Relaxed structures from a DFT study of Fe on Nb's site in LiNbO3 (R3c)

They can include metastable forms and reference structures, such as a clean host or a free molecule. Learned potentials proposed many of the starting structures, and made any amorphous part.

A periodic cell (FeLi38Nb37O114, charge +1, atomic moments summing to 3.7 μB), relaxed in r2SCAN:
190
Lattice="7.7065 10.3818 4.6279 12.8441 -1.4831 -4.6279 -5.1376 11.8649 -4.6279" pbc="T T T"
Li 7.711 10.39 -9.221
O 8.348 8.998 -7.591
O 6.178 10.516 -7.609
O 8.572 11.601 -7.625
Li 10.275 8.879 -6.988
Li 5.155 8.911 -6.934
Li 7.738 13.303 -6.944
Fe 7.627 10.315 -6.392
Nb 10.276 5.93 -6.24
Nb 2.559 10.384 -6.241
Nb 10.281 14.837 -6.241
O 6.764 9.098 -5.484
O 12.156 3.026 -5.362
O 9.287 4.574 -5.361
O 6.826 5.752 -5.362
O 11.946 5.764 -5.354
O 4.495 7.494 -5.379
O 9.586 7.503 -5.383
O 1.578 9.019 -5.359
O 11.754 9.073 -5.389
O -0.894 10.207 -5.359
O 4.248 10.209 -5.371
O 9.141 10.277 -5.399
O 7.117 11.706 -5.422
O 1.876 11.92 -5.362
O 12.15 11.942 -5.365
O 4.14 13.449 -5.362
O 9.269 13.466 -5.372
O 6.811 14.571 -5.376
O 11.95 14.658 -5.36
O 9.587 16.371 -5.357
O 11.853 17.915 -5.36
Li 7.717 7.442 -4.653
Li 10.274 2.965 -4.621
Li 2.586 7.417 -4.627
Li 12.831 7.439 -4.636
Li 5.141 11.832 -4.607
Li -0.013 11.873 -4.62
Li 10.258 11.894 -4.647
Li 7.698 16.301 -4.631
Li 12.849 16.315 -4.621
Nb 10.283 -0.006 -3.916
Nb 7.702 4.45 -3.92
Nb 12.84 4.445 -3.918
Nb 10.267 8.85 -3.912
Nb 0.006 8.908 -3.92
Nb 5.131 8.919 -3.942
Nb -2.621 13.334 -3.894
Nb 2.566 13.35 -3.924
Nb 12.847 13.35 -3.921
Nb 7.743 13.379 -3.918
Nb 10.283 17.791 -3.914
Nb 15.41 17.819 -3.906
O 3.251 5.995 -3.053
O 6.152 7.551 -3.098
O -1.673 8.718 -3.051
O 3.483 8.732 -3.05
O 8.575 8.727 -3.066
O 13.722 8.71 -3.058
O 10.924 10.441 -3.1
O 5.831 10.45 -3.065
O 8.7 11.971 -3.072
O 6.04 13.142 -3.096
O 11.168 13.173 -3.051
O 6.142 16.429 -3.055
O 13.737 17.623 -3.051
O 8.605 -0.184 -3.046
O 5.809 1.536 -3.048
O 10.973 1.521 -3.039
O 3.557 3.087 -3.043
O 8.705 3.078 -3.047
O 13.829 3.083 -3.045
O 6.033 4.267 -3.047
O 11.168 4.258 -3.037
O 8.395 5.987 -3.05
O 13.52 5.988 -3.04
O 0.999 7.544 -3.046
O 11.247 7.523 -3.038
O 0.676 10.444 -3.035
O 16.094 10.434 -3.043
O -1.595 11.979 -3.048
O 3.554 11.987 -3.046
O 13.836 11.987 -3.045
O 0.881 13.17 -3.046
O 16.31 13.163 -3.046
O -1.909 14.879 -3.038
O 3.248 14.887 -3.045
O 8.409 14.878 -3.036
O 13.534 14.893 -3.046
O 0.993 16.444 -3.045
O 11.275 16.431 -3.04
O 16.404 16.451 -3.041
O 3.464 17.618 -3.043
O 8.603 17.611 -3.04
O 10.963 19.333 -3.042
Li 7.696 1.478 -2.31
Li 0 5.936 -2.304
Li 5.141 5.941 -2.323
Li 10.271 5.913 -2.292
Li 15.413 5.931 -2.303
Li 2.565 10.385 -2.301
Li 7.702 10.383 -2.334
Li 12.829 10.377 -2.325
Li -0.008 14.841 -2.314
Li 5.144 14.823 -2.322
Li 10.292 14.832 -2.29
Li 15.42 14.829 -2.308
Li 7.707 19.282 -2.305
Nb -0.01 2.964 -1.609
Nb 5.123 2.955 -1.597
Nb 10.254 2.953 -1.615
Nb 2.565 7.408 -1.606
Nb 7.699 7.42 -1.618
Nb 12.863 7.409 -1.596
Nb 17.991 7.406 -1.608
Nb -0.007 11.893 -1.619
Nb 5.143 11.866 -1.617
Nb 10.269 11.858 -1.621
Nb 15.415 11.86 -1.605
Nb 2.568 16.322 -1.602
Nb 7.699 16.335 -1.593
Nb 12.857 16.303 -1.609
Nb 5.138 20.774 -1.609
O 11.947 11.675 -0.751
O 1.875 0.061 -0.73
O 4.128 1.61 -0.718
O 1.651 2.775 -0.705
O 6.81 2.784 -0.733
O 4.451 4.509 -0.73
O 9.602 4.49 -0.723
O 1.577 6.053 -0.728
O 6.705 6.057 -0.746
O 11.853 6.051 -0.731
O 4.246 7.244 -0.736
O 9.374 7.229 -0.738
O 14.527 7.241 -0.724
O 17.32 8.943 -0.705
O 1.885 8.957 -0.737
O 7.019 8.956 -0.739
O 12.155 8.951 -0.741
O 4.141 10.513 -0.737
O 9.28 10.499 -0.741
O 14.42 10.499 -0.733
O 19.555 10.495 -0.727
O 1.649 11.681 -0.722
O 6.814 11.688 -0.737
O 17.089 11.675 -0.714
O 4.463 13.413 -0.747
O 9.596 13.401 -0.74
O 14.734 13.402 -0.733
O 1.575 14.956 -0.734
O 6.717 14.952 -0.737
O 11.854 14.958 -0.727
O 4.245 16.141 -0.729
O 9.379 16.139 -0.729
O 1.897 17.865 -0.716
O 7.012 17.862 -0.727
O 4.142 19.429 -0.702
O 1.682 20.594 -0.719
Li 2.565 4.439 0.01
Li 7.703 4.451 0.007
Li 5.135 8.905 0.007
Li 10.27 8.894 0.005
Li 15.422 8.9 0.013
Li 2.571 13.347 0.005
Li 7.709 13.347 0.007
Li 12.842 13.342 0.008
Li 5.129 17.808 0.014
Nb 5.136 5.934 0.7
Nb 10.276 5.934 0.709
Nb 2.567 10.377 0.708
Nb 7.706 10.381 0.703
Nb 12.838 10.38 0.7
Nb 5.138 14.83 0.702
Nb 10.271 14.829 0.71
O 3.457 5.751 1.581
O 5.823 7.472 1.585
O 10.957 7.469 1.588
O 3.558 9.022 1.59
O 8.701 9.019 1.58
O 13.837 9.018 1.578
O 6.03 10.197 1.58
O 11.164 10.203 1.579
O 8.385 11.922 1.581
O 6.126 13.466 1.582
O 8.599 14.651 1.587
O 5.816 16.376 1.587
Li 7.712 7.417 2.328
Li 5.137 11.858 2.324
Li 10.27 11.866 2.331

A periodic cell (FeLi38Nb37O114, charge +3, atomic moments summing to 3.7 μB), relaxed in r2SCAN with forces of up to 0.11 eV/Å left:
190
Lattice="7.7065 10.3818 4.6279 12.8441 -1.4831 -4.6279 -5.1376 11.8649 -4.6279" pbc="T T T"
O 6.061 10.462 -7.655
O 8.241 9.055 -7.615
O 8.832 11.491 -7.197
Li 10.247 8.885 -7.081
Li 5.061 8.856 -6.935
Li 7.667 13.486 -6.852
Fe 7.33 10.352 -6.442
Nb 10.308 5.992 -6.271
Nb 2.556 10.376 -6.239
Nb 10.283 14.844 -6.247
O 9.191 10.848 -6.082
O 6.922 11.757 -5.502
O 12.168 3.024 -5.354
O 9.296 4.613 -5.371
O 6.837 5.775 -5.363
O 4.485 7.491 -5.36
O 9.595 7.593 -5.411
O 6.749 9.114 -5.428
O 11.745 9.082 -5.37
O -0.884 10.209 -5.355
O 4.24 10.192 -5.367
O 1.903 11.923 -5.361
O 12.156 11.94 -5.37
O 4.132 13.454 -5.362
O 9.246 13.482 -5.389
O 6.806 14.582 -5.375
O 11.951 14.652 -5.359
O 11.852 17.902 -5.351
O 11.936 5.789 -5.332
O 1.569 9.008 -5.349
O 9.594 16.367 -5.35
Li 7.724 7.481 -4.653
Li 10.298 3.008 -4.649
Li 2.581 7.397 -4.644
Li 12.9 7.42 -4.63
Li 0.114 11.781 -4.626
Li 5.1 11.843 -4.609
Li 10.337 12.006 -4.552
Li 7.696 16.302 -4.614
Li 12.852 16.314 -4.62
Nb -2.228 13.378 -4.157
Nb 10.199 0.087 -3.991
Nb 7.801 4.487 -3.981
Nb 12.844 4.454 -3.905
Nb 10.354 8.752 -3.863
Nb 0.029 8.894 -3.918
Nb 5.096 8.929 -3.916
Nb 2.574 13.357 -3.907
Nb 7.717 13.359 -3.923
Nb 12.857 13.371 -3.928
Nb 10.286 17.767 -3.894
Nb 15.368 17.83 -3.899
O 8.587 -0.181 -3.051
O 5.831 1.561 -3.093
O 8.714 3.086 -3.064
O 6.056 4.328 -3.075
O 3.253 5.998 -3.05
O 8.43 5.995 -3.052
O 6.172 7.579 -3.108
O -1.68 8.732 -3.054
O 8.609 8.738 -3.108
O 13.708 8.692 -3.056
O 10.907 10.426 -3.145
O 5.818 10.454 -3.056
O 8.708 11.942 -3.129
O -1.549 11.957 -3.093
O 6.03 13.142 -3.085
O 0.882 13.176 -3.05
O 11.172 13.164 -3.069
O -1.871 14.867 -3.05
O 1.009 16.45 -3.053
O 10.981 1.511 -3.033
O 3.57 3.087 -3.043
O 13.839 3.081 -3.048
O 11.169 4.25 -3.035
O 13.534 5.98 -3.014
O 11.263 7.438 -2.978
O 0.985 7.527 -3.028
O 3.454 8.735 -3.031
O 0.688 10.434 -3.033
O 16.091 10.433 -3.041
O 3.554 11.994 -3.036
O 13.84 11.985 -3.041
O 16.315 13.168 -3.044
O 8.387 14.841 -3.02
O 3.254 14.894 -3.036
O 13.539 14.897 -3.038
O 6.139 16.429 -3.035
O 11.274 16.413 -3.021
O 16.399 16.497 -3.022
O 3.47 17.631 -3.028
O 8.605 17.592 -3.028
O 13.704 17.629 -3.04
O 10.947 19.327 -3.031
Li 7.707 10.377 -2.36
Li 7.701 1.464 -2.303
Li 0.001 5.913 -2.297
Li 15.429 5.918 -2.307
Li 5.144 6.028 -2.35
Li 2.566 10.391 -2.282
Li 12.82 10.367 -2.334
Li 5.143 14.822 -2.306
Li 10.286 14.812 -2.282
Li 15.433 14.85 -2.339
Li 0.035 14.857 -2.281
Li 7.709 19.276 -2.304
Li 10.282 5.873 -2.221
Nb 5.262 3.11 -1.742
Nb -0.01 2.954 -1.586
Nb 10.243 2.958 -1.601
Nb 2.562 7.398 -1.596
Nb 7.714 7.433 -1.623
Nb 12.903 7.399 -1.551
Nb 17.963 7.398 -1.61
Nb 10.259 11.843 -1.632
Nb -0.011 11.891 -1.618
Nb 5.147 11.867 -1.601
Nb 15.366 11.865 -1.638
Nb 2.583 16.333 -1.593
Nb 7.693 16.326 -1.581
Nb 12.854 16.304 -1.587
Nb 5.146 20.778 -1.587
O 4.288 1.568 -0.788
O 6.836 2.805 -0.755
O 6.708 6.069 -0.766
O 11.945 11.644 -0.781
O 1.674 20.57 -0.75
O 1.881 0.083 -0.659
O 4.451 4.486 -0.738
O 9.608 4.499 -0.714
O 1.562 6.051 -0.721
O 11.874 6.053 -0.69
O 4.249 7.231 -0.744
O 9.381 7.231 -0.727
O 14.562 7.243 -0.7
O 12.166 8.945 -0.727
O 17.318 8.947 -0.71
O 1.894 8.954 -0.729
O 7.028 8.963 -0.743
O 4.133 10.517 -0.724
O 9.28 10.492 -0.743
O 14.437 10.499 -0.726
O 19.589 10.474 -0.678
O 1.641 11.675 -0.717
O 6.822 11.694 -0.732
O 17.103 11.696 -0.731
O 4.477 13.419 -0.729
O 9.606 13.383 -0.738
O 14.747 13.41 -0.739
O 6.721 14.949 -0.706
O 11.865 14.947 -0.715
O 1.574 14.961 -0.732
O 4.248 16.149 -0.709
O 9.379 16.119 -0.722
O 1.897 17.866 -0.706
O 7.013 17.856 -0.713
O 4.145 19.467 -0.664
O 1.651 2.737 -0.629
Li 12.847 13.318 -0.069
Li 2.546 4.468 0.021
Li 7.719 4.474 0.033
Li 5.134 8.905 -0.004
Li 10.273 8.901 0.02
Li 15.425 8.886 0.03
Li 2.582 13.349 -0.015
Li 7.718 13.338 0.019
Li 5.121 17.823 0.016
Nb 5.148 5.934 0.699
Nb 10.287 5.943 0.731
Nb 2.561 10.375 0.713
Nb 7.697 10.38 0.705
Nb 12.838 10.382 0.704
Nb 5.147 14.834 0.719
Nb 10.275 14.833 0.713
O 3.463 5.735 1.574
O 5.815 7.472 1.579
O 10.949 7.483 1.619
O 3.556 9.015 1.592
O 8.705 9.044 1.608
O 13.83 9.025 1.591
O 6.029 10.198 1.583
O 11.168 10.223 1.596
O 8.381 11.925 1.593
O 6.132 13.476 1.626
O 8.622 14.626 1.621
O 5.806 16.394 1.612
Li 10.255 11.87 2.147
Li 7.702 7.434 2.33
Li 5.132 11.848 2.279
Li 7.688 10.309 4.472

A periodic cell (FeLi38Nb37O114, charge -2, atomic moments summing to 4.9 μB), relaxed in r2SCAN:
190
Lattice="7.7065 10.3818 4.6279 12.8441 -1.4831 -4.6279 -5.1376 11.8649 -4.6279" pbc="T T T"
Li 7.705 10.383 -9.107
O 8.374 8.946 -7.646
O 6.13 10.524 -7.647
O 8.617 11.679 -7.646
Li 5.221 8.921 -6.907
Li 10.216 8.96 -6.902
Li 7.687 13.268 -6.904
Nb 10.273 5.934 -6.242
Nb 2.573 10.385 -6.242
Fe 7.707 10.384 -6.224
Nb 10.278 14.829 -6.241
O 12.166 3.022 -5.374
O 9.282 4.56 -5.373
O 6.805 5.757 -5.375
O 11.957 5.753 -5.379
O 4.435 7.456 -5.362
O 1.573 9.019 -5.378
O 11.878 9.013 -5.364
O -0.896 10.204 -5.375
O 1.877 11.932 -5.374
O 12.166 11.914 -5.375
O 4.153 13.479 -5.375
O 6.81 14.682 -5.364
O 11.964 14.659 -5.374
O 9.594 16.378 -5.377
O 11.854 17.925 -5.375
O 9.593 7.441 -5.335
O 6.659 9.029 -5.339
O 4.217 10.223 -5.335
O 9.404 10.154 -5.338
O 7.058 11.968 -5.338
O 9.313 13.487 -5.335
Li 7.693 7.455 -4.67
Li 10.253 11.836 -4.672
Li 5.178 11.863 -4.673
Li 10.281 2.963 -4.619
Li 2.584 7.435 -4.614
Li 12.823 7.421 -4.614
Li -0.005 11.866 -4.62
Li 7.716 16.295 -4.614
Li 12.848 16.323 -4.619
Nb 5.242 8.909 -3.975
Nb 10.217 8.985 -3.975
Nb 7.664 13.256 -3.974
Nb 10.293 -0.024 -3.892
Nb 7.705 4.46 -3.934
Nb 12.877 4.457 -3.948
Nb -0.011 8.869 -3.948
Nb -2.599 13.346 -3.892
Nb 2.579 13.346 -3.934
Nb 12.838 13.342 -3.934
Nb 10.254 17.823 -3.948
Nb 15.427 17.826 -3.892
O 8.584 -0.172 -3.053
O 5.831 1.544 -3.051
O 10.958 1.557 -3.053
O 3.567 3.081 -3.055
O 8.695 3.096 -3.062
O 13.845 3.084 -3.057
O 6.031 4.277 -3.059
O 11.187 4.28 -3.067
O 13.541 5.995 -3.061
O 0.991 7.526 -3.062
O 11.298 7.567 -3.066
O -1.684 8.718 -3.058
O 3.473 8.683 -3.066
O 0.682 10.422 -3.067
O 16.102 10.448 -3.054
O -1.561 11.982 -3.053
O 13.835 11.984 -3.06
O 0.903 13.173 -3.063
O 16.3 13.178 -3.052
O -1.873 14.902 -3.052
O 3.257 14.889 -3.06
O 8.353 14.901 -3.066
O 13.525 14.881 -3.062
O 0.991 16.428 -3.052
O 11.255 16.448 -3.067
O 16.411 16.42 -3.053
O 3.454 17.621 -3.055
O 8.591 17.63 -3.062
O 13.725 17.61 -3.053
O 10.962 19.348 -3.057
O 3.262 5.965 -3.04
O 8.397 5.988 -3.044
O 6.137 7.515 -3.026
O 8.593 8.721 -3.021
O 13.756 8.743 -3.04
O 5.825 10.447 -3.02
O 10.978 10.456 -3.026
O 3.557 11.984 -3.044
O 8.704 11.982 -3.021
O 6.009 13.179 -3.026
O 11.169 13.178 -3.044
O 6.104 16.442 -3.041
Li 7.715 1.492 -2.315
Li 0.017 5.933 -2.308
Li 5.146 5.928 -2.304
Li 15.407 5.948 -2.307
Li 10.293 5.962 -2.346
Li 2.587 10.356 -2.346
Li 7.708 10.383 -2.303
Li 12.847 10.392 -2.303
Li 0.003 14.822 -2.315
Li 5.131 14.83 -2.304
Li 10.245 14.832 -2.346
Li 15.405 14.835 -2.315
Li 7.699 19.269 -2.308
Nb 0.004 2.959 -1.608
Nb 5.138 2.96 -1.609
Nb 10.292 2.983 -1.626
Nb 7.706 7.411 -1.608
Nb 12.789 7.427 -1.648
Nb 17.988 7.423 -1.608
Nb 2.607 7.461 -1.648
Nb 0.007 11.845 -1.627
Nb 5.136 11.87 -1.608
Nb 10.283 11.867 -1.608
Nb 15.421 11.869 -1.609
Nb 2.564 16.32 -1.609
Nb 7.728 16.261 -1.648
Nb 12.825 16.321 -1.625
Nb 5.13 20.766 -1.608
O 1.586 6.076 -0.754
O 14.499 7.236 -0.755
O 7.038 17.838 -0.754
O 1.887 0.057 -0.723
O 4.157 1.604 -0.746
O 1.684 2.788 -0.735
O 6.821 2.798 -0.743
O 4.461 4.513 -0.738
O 9.585 4.52 -0.747
O 6.725 6.044 -0.724
O 11.847 6.05 -0.738
O 4.259 7.241 -0.73
O 9.387 7.248 -0.736
O 1.886 8.966 -0.738
O 7.024 8.955 -0.721
O 12.155 8.968 -0.729
O 17.298 8.964 -0.735
O 4.152 10.498 -0.736
O 9.287 10.505 -0.722
O 14.416 10.507 -0.738
O 19.562 10.505 -0.723
O 1.69 11.69 -0.747
O 6.813 11.692 -0.721
O 11.958 11.703 -0.725
O 17.087 11.699 -0.747
O 4.441 13.405 -0.724
O 9.585 13.406 -0.736
O 14.721 13.408 -0.743
O 1.581 14.944 -0.743
O 6.71 14.942 -0.73
O 11.848 14.941 -0.747
O 4.247 16.131 -0.739
O 9.392 16.135 -0.738
O 1.879 17.848 -0.746
O 4.141 19.398 -0.735
O 1.675 20.589 -0.723
Li 7.711 4.445 0.006
Li 2.58 4.462 -0.009
Li 5.14 8.902 0.009
Li 10.275 8.902 0.009
Li 15.4 8.904 -0.009
Li 2.563 13.35 0.006
Li 7.708 13.349 0.009
Li 12.85 13.356 0.007
Li 5.143 17.785 -0.01
Nb 5.141 5.934 0.704
Nb 10.269 5.931 0.695
Nb 2.571 10.39 0.695
Nb 7.707 10.383 0.708
Nb 12.843 10.384 0.704
Nb 5.138 14.829 0.704
Nb 10.282 14.827 0.695
O 3.467 5.772 1.571
O 5.831 7.475 1.583
O 10.952 7.478 1.573
O 3.569 9.027 1.572
O 8.692 9.015 1.583
O 13.821 9.017 1.57
O 6.03 10.216 1.584
O 11.164 10.212 1.583
O 8.401 11.919 1.584
O 6.128 13.463 1.583
O 8.602 14.646 1.573
O 5.834 16.361 1.571
Li 7.706 7.407 2.339
Li 5.131 11.873 2.339
Li 10.286 11.871 2.339

A periodic cell (FeLi38Nb37O114, atomic moments summing to 2.8 μB), relaxed in r2SCAN:
190
Lattice="7.7065 10.3818 4.6279 12.8441 -1.4831 -4.6279 -5.1376 11.8649 -4.6279" pbc="T T T"
Li 7.706 10.386 -9.141
O 8.323 8.986 -7.582
O 6.188 10.544 -7.585
O 8.602 11.613 -7.586
Li 5.204 8.935 -6.919
Li 10.216 8.929 -6.92
Li 7.711 13.28 -6.925
Fe 7.705 10.382 -6.255
Nb 10.275 5.926 -6.237
Nb 2.562 10.385 -6.237
Nb 10.279 14.836 -6.237
O 12.16 3.025 -5.361
O 9.288 4.567 -5.361
O 6.825 5.759 -5.363
O 11.953 5.758 -5.359
O 4.506 7.498 -5.371
O 9.589 7.469 -5.363
O 1.575 9.017 -5.361
O 6.784 9.141 -5.407
O 11.801 9.054 -5.372
O -0.894 10.204 -5.36
O 4.239 10.212 -5.357
O 9.233 10.209 -5.404
O 7.089 11.794 -5.405
O 1.877 11.92 -5.361
O 12.15 11.933 -5.364
O 4.14 13.456 -5.365
O 9.285 13.469 -5.362
O 6.806 14.596 -5.369
O 11.95 14.662 -5.36
O 9.587 16.374 -5.36
O 11.849 17.919 -5.36
Li 7.719 7.458 -4.669
Li 5.16 11.842 -4.664
Li 10.24 11.862 -4.655
Li 10.274 2.959 -4.617
Li 2.593 7.423 -4.626
Li 12.827 7.435 -4.626
Li -0.009 11.871 -4.616
Li 7.699 16.292 -4.626
Li 12.852 16.32 -4.615
Nb 10.306 -0.031 -3.885
Nb 12.841 4.446 -3.917
Nb 7.705 4.45 -3.919
Nb -0.003 8.904 -3.917
Nb 5.154 8.927 -3.939
Nb 10.243 8.897 -3.938
Nb -2.613 13.336 -3.885
Nb 2.568 13.348 -3.92
Nb 7.722 13.322 -3.939
Nb 12.843 13.348 -3.92
Nb 10.28 17.798 -3.916
Nb 15.423 17.841 -3.886
O 3.255 5.996 -3.051
O 6.149 7.548 -3.08
O 13.728 8.719 -3.052
O 10.937 10.452 -3.083
O 6.029 13.144 -3.084
O 6.134 16.43 -3.052
O 8.606 -0.187 -3.041
O 5.814 1.538 -3.043
O 10.963 1.537 -3.047
O 3.56 3.089 -3.041
O 8.7 3.081 -3.046
O 13.827 3.082 -3.041
O 6.032 4.27 -3.048
O 11.166 4.269 -3.04
O 8.393 5.985 -3.039
O 13.517 5.995 -3.044
O 1 7.543 -3.045
O 11.241 7.555 -3.045
O -1.678 8.73 -3.041
O 3.491 8.732 -3.047
O 8.579 8.724 -3.046
O 0.682 10.44 -3.04
O 16.094 10.438 -3.041
O 5.835 10.45 -3.043
O -1.583 11.983 -3.047
O 3.556 11.985 -3.043
O 8.703 11.968 -3.046
O 13.835 11.988 -3.048
O 0.886 13.171 -3.046
O 11.166 13.173 -3.045
O 16.31 13.166 -3.045
O -1.898 14.885 -3.041
O 3.249 14.887 -3.048
O 8.385 14.857 -3.045
O 13.531 14.892 -3.044
O 0.992 16.442 -3.044
O 11.268 16.435 -3.039
O 16.408 16.446 -3.041
O 3.462 17.618 -3.042
O 8.599 17.608 -3.045
O 13.736 17.622 -3.049
O 10.968 19.333 -3.038
Li 7.703 1.477 -2.309
Li 0.005 5.934 -2.304
Li 5.143 5.94 -2.317
Li 10.274 5.932 -2.302
Li 15.409 5.936 -2.303
Li 2.57 10.382 -2.304
Li 7.709 10.382 -2.318
Li 12.834 10.383 -2.318
Li -0.005 14.837 -2.309
Li 5.141 14.822 -2.318
Li 10.275 14.83 -2.303
Li 15.419 14.832 -2.309
Li 7.705 19.276 -2.303
Nb -0.01 2.96 -1.601
Nb 5.128 2.958 -1.595
Nb 10.265 2.957 -1.613
Nb 2.57 7.416 -1.607
Nb 7.702 7.417 -1.613
Nb 12.844 7.418 -1.606
Nb 17.991 7.412 -1.601
Nb -0.004 11.879 -1.613
Nb 5.14 11.869 -1.614
Nb 10.275 11.861 -1.614
Nb 15.423 11.863 -1.595
Nb 2.564 16.326 -1.595
Nb 7.704 16.314 -1.606
Nb 12.856 16.311 -1.612
Nb 5.135 20.776 -1.602
O 1.875 0.059 -0.713
O 4.134 1.609 -0.718
O 1.654 2.775 -0.7
O 6.812 2.787 -0.732
O 4.451 4.51 -0.73
O 9.598 4.499 -0.727
O 1.581 6.056 -0.728
O 6.706 6.055 -0.739
O 11.851 6.054 -0.733
O 4.249 7.245 -0.733
O 9.376 7.234 -0.732
O 14.516 7.244 -0.726
O 17.319 8.947 -0.702
O 1.884 8.958 -0.733
O 7.02 8.956 -0.728
O 12.151 8.959 -0.735
O 4.143 10.51 -0.734
O 9.282 10.502 -0.729
O 14.417 10.501 -0.729
O 19.56 10.495 -0.712
O 1.664 11.687 -0.726
O 6.813 11.69 -0.727
O 11.952 11.682 -0.74
O 17.088 11.678 -0.717
O 4.458 13.412 -0.74
O 9.596 13.404 -0.734
O 14.73 13.408 -0.733
O 6.716 14.944 -0.735
O 1.572 14.953 -0.733
O 11.854 14.962 -0.727
O 4.246 16.137 -0.729
O 9.381 16.137 -0.732
O 1.893 17.861 -0.718
O 7.019 17.85 -0.728
O 4.141 19.427 -0.702
O 1.679 20.594 -0.71
Li 2.567 4.441 0.012
Li 7.705 4.45 0.009
Li 5.136 8.906 0.013
Li 10.269 8.896 0.013
Li 15.42 8.906 0.013
Li 7.711 13.347 0.013
Li 12.844 13.348 0.01
Li 2.569 13.35 0.01
Li 5.129 17.803 0.013
Nb 5.137 5.935 0.706
Nb 10.274 5.933 0.708
Nb 2.568 10.383 0.708
Nb 7.705 10.382 0.708
Nb 12.84 10.381 0.705
Nb 5.138 14.829 0.705
Nb 10.274 14.832 0.708
O 3.457 5.756 1.579
O 5.824 7.474 1.59
O 10.952 7.471 1.592
O 3.56 9.026 1.591
O 8.698 9.019 1.588
O 13.834 9.016 1.578
O 6.029 10.203 1.588
O 11.163 10.207 1.589
O 8.389 11.922 1.589
O 6.128 13.465 1.589
O 8.603 14.649 1.591
O 5.824 16.373 1.579
Li 7.711 7.414 2.34
Li 5.133 11.862 2.34
Li 10.273 11.871 2.34
